With PET-MAD-S 1.6 (machine-learned potential), we obtain for Na6SbBi (space group P-6m2) (+1% uniaxial strain along [1-100], other dimensions held) (remark: without LO-TO splitting) a highest phonon wavenumber at q = 0 (without LO–TO splitting) of 199 cm⁻¹.

Calculations on CuAu-ordered InGaSb2 (+1% biaxial strain in (001), no Poisson relaxation) with PBE+D3(BJ) (remark: without LO-TO splitting) yield a highest phonon wavenumber at q = 0 (without LO–TO splitting) of 193 cm⁻¹.

Calculations on rhombohedral Sb2Se3 (space group R-3m) with vdW-DF-cx (remark: without LO-TO splitting) yield a highest phonon wavenumber at q = 0 (without LO–TO splitting) of 208 cm⁻¹. In experiments on Sb2Se3 (orthorhombic Pbnm, Pnma), the highest zone-centre phonon is 213.3 cm⁻¹ (single crystal, Raman spectroscopy).

With MACE-MPA-0 (machine-learned potential), we obtain for ScCu3In2O6 (space group C2/m) (remark: without LO-TO splitting) a highest phonon wavenumber at q = 0 (without LO–TO splitting) of 632 cm⁻¹.

Calculations on MgHg2O3 (space group Cmc21) with AM05 (remark: without LO-TO splitting) yield a highest phonon wavenumber at q = 0 (without LO–TO splitting) of 572 cm⁻¹.

With PBE, we obtain for NbWSe4 (space group Cmmm) (remark: without LO-TO splitting) a highest phonon wavenumber at q = 0 (without LO–TO splitting) of 265 cm⁻¹.

With PBE, we obtain for B20 cobalt monosilicide (space group P213) (remark: without LO-TO splitting) a highest phonon wavenumber at q = 0 (without LO–TO splitting) of 425 cm⁻¹. In the lab, it shows a highest zone-centre phonon of 423.4 cm⁻¹ (B20 cubic, single crystal, 40 K, inelastic neutron scattering).

With PBE, we obtain for diamond (carbon) (-0.75% equibiaxial strain in (111)) (remark: without LO-TO splitting) a highest phonon wavenumber at q = 0 (without LO–TO splitting) of 1317 cm⁻¹. Experiment gives unstrained C (diamond, Fd-3m) a highest zone-centre phonon of 1332 cm⁻¹ (single crystal, T2g, Raman).

Calculations on In7NP6 (space group Imm2) with GFN1-xTB (tight binding) (remark: without LO-TO splitting) yield a highest phonon wavenumber at q = 0 (without LO–TO splitting) of 407 cm⁻¹.

Calculations on diamond cubic Si (space group Fd-3m) with Tersoff (force field) (remark: without LO-TO splitting) yield a highest phonon wavenumber at q = 0 (without LO–TO splitting) of 536 cm⁻¹. When it is measured, the highest zone-centre phonon is 15.56 THz (diamond, Raman spectroscopy).

With PET-OMat-S (machine-learned potential), we obtain for magnesium antimonide (space group P-3m1) (remark: without LO-TO splitting) a highest phonon wavenumber at q = 0 (without LO–TO splitting) of 238 cm⁻¹.

With PET-OMat-S (machine-learned potential), we obtain for GeSi3 (space group R3m) (remark: without LO-TO splitting) a highest phonon wavenumber at q = 0 (without LO–TO splitting) of 485 cm⁻¹. Experimentally, Si0.75Ge0.25 (diamond-type random alloy, Fd-3m) has a highest zone-centre phonon of 502 cm⁻¹ (film, 300 K, Raman scattering).

With PET-OMAD-S+D3(BJ) (machine-learned potential), we obtain for CuAu-I-type Ga2SbAs (+1.5% equibiaxial strain in (100)) (remark: without LO-TO splitting) a highest phonon wavenumber at q = 0 (without LO–TO splitting) of 244 cm⁻¹.

With PET-OMAD-S (machine-learned potential), we obtain for MgO (space group P42/mnm) (on the lattice of ZnO) (remark: without LO-TO splitting) a highest phonon wavenumber at q = 0 (without LO–TO splitting) of 602 cm⁻¹. Experiment gives unstrained MgO (rocksalt, Fm-3m) a highest zone-centre phonon of 401 cm⁻¹ (powder, IR absorption).

With PET-MAD-S 1.6 (machine-learned potential), we obtain for W2MoSe9 (space group Cmmm) (remark: without LO-TO splitting) a highest phonon wavenumber at q = 0 (without LO–TO splitting) of 267 cm⁻¹.

With PET-OMat-S (machine-learned potential), we obtain for Nb2WMoO8 (space group Pmmm) (remark: doubtful: it relaxed to a cell whose proportions differ from the given one's by over 8%; without LO-TO splitting) a highest phonon wavenumber at q = 0 (without LO–TO splitting) of 634 cm⁻¹.

With Stillinger-Weber (force field), we obtain for cadmium telluride (+0.5% equibiaxial strain in (110)) (remark: without LO-TO splitting) a highest phonon wavenumber at q = 0 (without LO–TO splitting) of 169 cm⁻¹. Experimentally, unstrained CdTe (F-43m) has a highest zone-centre phonon of 141 cm⁻¹ (Raman scattering).

With r²SCAN, we obtain for ZrSiGe2 (space group P-4m2) (remark: without LO-TO splitting) a highest phonon wavenumber at q = 0 (without LO–TO splitting) of 329 cm⁻¹.

With PBEsol, we obtain for Cu2AuAl (space group Fm-3m) (under 7.5 GPa pressure) (remark: without LO-TO splitting) a highest phonon wavenumber at q = 0 (without LO–TO splitting) of 266 cm⁻¹.

Calculations on TiWRuPt (space group P4mm) with PBE (remark: without LO-TO splitting) yield a highest phonon wavenumber at q = 0 (without LO–TO splitting) of 252 cm⁻¹.

Calculations on tin nitride (space group I-43d) with PBEsol (remark: without LO-TO splitting) yield a highest phonon wavenumber at q = 0 (without LO–TO splitting) of 698 cm⁻¹.

Calculations on YAl3O6 (space group R3) ([0001] axis strained by -3.6%, remaining dimensions unchanged) with MACE-MPA-0 (machine-learned potential) (remark: without LO-TO splitting) yield a highest phonon wavenumber at q = 0 (without LO–TO splitting) of 774 cm⁻¹.

With PET-MAD-S 1.6 (machine-learned potential), we obtain for SrMgS2 (space group R-3m) (+2% [11-20] uniaxial strain) (remark: without LO-TO splitting) a highest phonon wavenumber at q = 0 (without LO–TO splitting) of 284 cm⁻¹.

With MACE-MPA-0 (machine-learned potential), we obtain for PtAl (space group Pm-3m) (in the unit cell of CoAl) (remark: without LO-TO splitting) a highest phonon wavenumber at q = 0 (without LO–TO splitting) of 379 cm⁻¹.

Calculations on zinc oxide (+0.5% [11-20] uniaxial strain) with PBEsol (remark: without LO-TO splitting) yield a highest phonon wavenumber at q = 0 (without LO–TO splitting) of 531 cm⁻¹. In the lab, unstrained ZnO (P63mc) shows a highest zone-centre phonon of 551.7 cm⁻¹ (single crystal, 10 K, inelastic neutron scattering).

With PET-OMat-S (machine-learned potential), we obtain for GeIn2S2Te2 (space group I-4m2) (remark: without LO-TO splitting) a highest phonon wavenumber at q = 0 (without LO–TO splitting) of 224 cm⁻¹.

Calculations on VCoSi (space group P-62m) with PET-OMat-S (machine-learned potential) (remark: without LO-TO splitting) yield a highest phonon wavenumber at q = 0 (without LO–TO splitting) of 454 cm⁻¹.

With MACE-MPA-0 (machine-learned potential), we obtain for cesium dichloroiodide (space group R-3m) ([0001]–[1-100] shear strain: +3%) (remark: without LO-TO splitting) a highest phonon wavenumber at q = 0 (without LO–TO splitting) of 258 cm⁻¹.

Calculations on zinc-blende SiGe with GFN1-xTB (tight binding) (remark: without LO-TO splitting) yield a highest phonon wavenumber at q = 0 (without LO–TO splitting) of 332 cm⁻¹. In the lab, Si0.5Ge0.5 (diamond-type random alloy, Fd-3m) shows a highest zone-centre phonon of 490 cm⁻¹ (film, 300 K, Raman scattering).

Calculations on BeIBr (space group Ima2) with PBE+D3(BJ) (remark: without LO-TO splitting) yield a highest phonon wavenumber at q = 0 (without LO–TO splitting) of 547 cm⁻¹.

Calculations on a 2D sheet of SbAlSe2Te (in the unit cell of SbScSe2Te) with PET-OMat-S+D3(BJ) (machine-learned potential) (remark: without LO-TO splitting) yield a highest phonon wavenumber at q = 0 (without LO–TO splitting) of 298 cm⁻¹.

Calculations on SnSi9 (space group I-4m2) with SevenNet-l3i5 (machine-learned potential) (remark: without LO-TO splitting) yield a highest phonon wavenumber at q = 0 (without LO–TO splitting) of 444 cm⁻¹.